First-principles data

With PBEsol, we obtain for TaNbC in P3m1 an electronic density of states near the Fermi level (within about 0.2 eV) of 0.305 states/eV per atom, a mean Fermi speed of 3.448 10⁵ m/s, a G_Hill of 125.5 GPa, an aggregate Young's modulus Y (VRH) of 323.2 GPa, a second-order elastic constant C11 of 463.7 GPa and a second-order elastic constant C12 of 159.0 GPa.
Calculations on L12 NbRh3 with PBEsol yield a ΔE_f of -0.55 eV/atom.
With r2SCAN, we obtain for L12 HfIr3 ((001) plane strained biaxially by -1.2%) a bulk resistivity × MFP, basal plane of 8.097 10⁻¹⁶ Ω m², a product of resistivity and electron mean free path along the c direction of 8.559 10⁻¹⁶ Ω m², an elastic strain energy of 6.562 meV atom⁻¹ and a mean biaxial stress (tension positive) of -5.666 GPa.
Calculations on TiW7 in Im-3m with r2SCAN yield an average distance an electron travels between collisions at room temperature of 24.39 nm.
Calculations on cristobalite-type BAsO4 with PBE0@PBE yield a calculated lowest direct bandgap of 7.479 eV.
Calculations on ordered Hf0.5Zr0.5C in P4/mmm with PBEsol yield a longitudinal acoustic velocity (polycrystalline average) of 7.059 km s⁻¹, a transverse elastic wave velocity in the polycrystal of 4.304 km s⁻¹ and a θ_D from the mean sound velocity of 610.4 K.
With PBEsol, we obtain for CsCl-type LuCd a cell volume per atom of 23.6 Å^3/atom.
Calculations on 4H-Ag ((0001) plane strained biaxially by -4.5%) with PBE yield a cell volume per atom of 16.8 Å^3/atom. Experimentally, unstrained Ag (P63/mmc) has a volume of 18.04 Å³/atom (diffraction).
With GFN1-xTB (tight binding), we obtain for wurtzite BP a cell volume per atom of 12.0 Å^3/atom. In experiments on BP (F-43m), the volume is 11.68 Å³/atom (diffraction).
Calculations on alpha-NiS in P6_3/mmc with PBEsol yield a cell volume per atom of 12.7 Å^3/atom. Measurements on it find a volume of 13.71 Å³/atom (300 K, diffraction).
Calculations on AlB2-type NbB2 in P6/mmm (at a pressure of 4 GPa) with rev-vdW-DF2 yield a cell volume per atom of 9.1 Å^3/atom.
Calculations on rhombohedral BaTiO3 in R3m (+3% uniaxial strain along [0001]) with PBEsol yield an elastic strain energy of 7.442 meV atom⁻¹ and an applied uniaxial stress (σ > 0 for tension) of 6.307 GPa.